{"compound": "CaOsO2Se", "space_group": "P4/mmm", "system": "at 12 GPa", "method": "DFT-LDA", "volume [Å³/atom]": 14.2}
{"compound": "B2 AlRu", "system": "biaxially strained by +2.4% in the (001) plane", "method": "MACE-MPA-0 (machine-learned potential)", "volume [Å³/atom]": 14.1, "measured": "unstrained AlRu (Pm-3m): volume = 13.39 Å³/atom (diffraction)"}
{"compound": "trigonal AlAsPTl", "space_group": "P3m1", "method": "r²SCAN", "volume [Å³/atom]": 25.1}
{"compound": "hexagonal AgGdGe", "space_group": "P-62m", "system": "biaxially strained by +1.6% in the (0001) plane", "method": "GGA-PBEsol", "volume [Å³/atom]": 20.7, "measured": "unstrained AgGdGe (P-62m): volume = 20.92 Å³/atom (diffraction)"}
{"compound": "SeS2", "space_group": "C2", "system": "-1% biaxial strain in the (010) plane", "method": "PET-MAD-S 1.6+D3(BJ) (machine-learned potential)", "remark": "doubtful: it relaxed to a cell whose proportions differ from the given one's by over 8%", "volume [Å³/atom]": 26.0}
{"compound": "tetragonal Mg2N4SiSn", "space_group": "I-4", "system": "biaxially strained by +1.5% in the (001) plane", "method": "PET-OMat-S+D3(BJ) (machine-learned potential)", "volume [Å³/atom]": 12.3}
{"compound": "rock-salt SnS", "space_group": "Fm-3m", "method": "MACE-MPA-0 (machine-learned potential)", "volume [Å³/atom]": 25.1, "measured": "volume = 24.39 Å³/atom (diffraction)"}
{"compound": "trigonal Al2Ni", "space_group": "P-3m1", "system": "biaxially strained by +0.5% in the (0001) plane", "method": "MS2", "volume [Å³/atom]": 13.5}
{"compound": "B3N2P", "space_group": "Imm2", "method": "PET-OMat-S (machine-learned potential)", "volume [Å³/atom]": 7.7}
{"compound": "trigonal As3Ga2Sb", "space_group": "P3m1", "method": "PET-OMAD-S (machine-learned potential)", "volume [Å³/atom]": 25.9}
{"compound": "rock-salt CNb", "space_group": "Fm-3m", "method": "r²SCAN", "volume [Å³/atom]": 11.2, "measured": "volume = 11.16 Å³/atom (diffraction)"}
{"compound": "rhombohedral Hg2Li4NiSn", "space_group": "R3m", "system": "uniaxially strained by +0.8% along [0001]", "method": "PET-OMat-S (machine-learned potential)", "volume [Å³/atom]": 16.9}
{"compound": "hexagonal MoTe4W", "space_group": "P-6m2", "method": "rVV10", "volume [Å³/atom]": 26.6}
{"compound": "R8 Si", "space_group": "R-3", "method": "PET-OMat-S (machine-learned potential)", "volume [Å³/atom]": 18.2, "measured": "Si (Fd-3m): volume = 20.02 Å³/atom (298 K, diffraction)"}
{"compound": "rock-salt BrTl", "space_group": "Fm-3m", "method": "MACE-MPA-0 (machine-learned potential)", "volume [Å³/atom]": 38.8, "measured": "BrTl (Pm-3m): volume = 31.52 Å³/atom (diffraction)"}
{"compound": "orthorhombic Rh2Sn", "space_group": "Pnma", "system": "uniaxially strained by +2% along [010]", "method": "r²SCAN", "volume [Å³/atom]": 15.8, "measured": "unstrained Rh2Sn (Pnma): volume = 15.94 Å³/atom (diffraction)"}
{"compound": "hexagonal N2TiV", "space_group": "P-6m2", "system": "4 GPa", "method": "r²SCAN", "volume [Å³/atom]": 8.8}
{"compound": "rhombohedral AlGaN2", "space_group": "R3m", "method": "DFT-LDA", "volume [Å³/atom]": 10.7}
{"compound": "monoclinic AlIn3N4", "space_group": "Cm", "system": "biaxially strained by -1.5% in the (010) plane", "method": "r²SCAN", "volume [Å³/atom]": 14.0}
{"compound": "NbPF", "space_group": "Cmmm", "system": "-1.2% uniaxial strain along [010]", "method": "GGA-PBEsol", "volume [Å³/atom]": 15.8}
{"compound": "trigonal MgO2Zn", "space_group": "P3m1", "system": "biaxially strained by -1% in the (0001) plane", "method": "GGA-PBE", "volume [Å³/atom]": 12.2}
{"compound": "rhombohedral CHfNTi", "space_group": "R3m", "method": "CHGNet 0.3.0 (machine-learned potential)", "volume [Å³/atom]": 11.1}
{"compound": "zinc-blende CTa", "method": "GGA-PBE", "volume [Å³/atom]": 14.1, "measured": "CTa (Fm-3m): volume = 11.04 Å³/atom (diffraction)"}
{"compound": "Li7TaO6", "space_group": "R3", "method": "r2SCAN+SOC", "volume [Å³/atom]": 9.1}
{"compound": "monoclinic Ge5N8Si", "space_group": "Pm", "method": "PET-OMat-S (machine-learned potential)", "volume [Å³/atom]": 12.3}
{"compound": "monoclinic Ge11Si", "space_group": "Cm", "system": "biaxially strained by -0.5% in the (010) plane", "method": "Tersoff (force field)", "volume [Å³/atom]": 22.2}
{"compound": "monoclinic GeHfSiTi", "space_group": "Pm", "method": "GGA-PBEsol", "volume [Å³/atom]": 16.2}
{"compound": "tetragonal WSi2", "space_group": "I4/mmm", "method": "GGA-PBE", "volume [Å³/atom]": 13.7, "measured": "volume = 13.48 Å³/atom (diffraction)"}
{"compound": "cubic In4P3Sb", "space_group": "P-43m", "method": "GGA-PBE", "volume [Å³/atom]": 28.8}
{"compound": "orthorhombic P2SnZn", "space_group": "Fdd2", "system": "I-42d ordering", "method": "SevenNet-0+D3(BJ) (machine-learned potential)", "volume [Å³/atom]": 22.4}
{"compound": "tetragonal Cs2K4Mn2O5", "space_group": "P4_2/mnm", "method": "PBE+U", "volume [Å³/atom]": 23.2}
{"compound": "rhombohedral LiNaNbO6Ta", "space_group": "R3", "system": "biaxially strained by -1.6% in the (0001) plane", "method": "PET-OMAD-S+D3(BJ) (machine-learned potential)", "volume [Å³/atom]": 10.8}